Calculated properties

r2SCAN+rVV10 run on C12H14Cl2N2OS (P-1) finished: S quadrupolar coupling magnitude = 34.3 MHz, highest zero-field quadrupole resonance frequency of the S nuclei = 18.6 MHz
DFT-r2SCAN run on Ni2PdSn4 (R-3m) finished: Re ε_r at 633 nm wavelength = 1.4, imaginary part of the relative permittivity at 633 nm = 21
DFT-r2SCAN run on Nb2 O12 P3 (Pbcn, orthorhombic) finished: atomic volume = 13.9 Å³/atom [lab value: Nb2 O12 P3 (R-3c): volume = 14.21 Å³/atom (diffraction)]
DFT-r2SCAN run on Ag8 Bi1 Se6 (R-3, rhombohedral) finished: occupied Se 4p band center relative to the Fermi level = -2.38 eV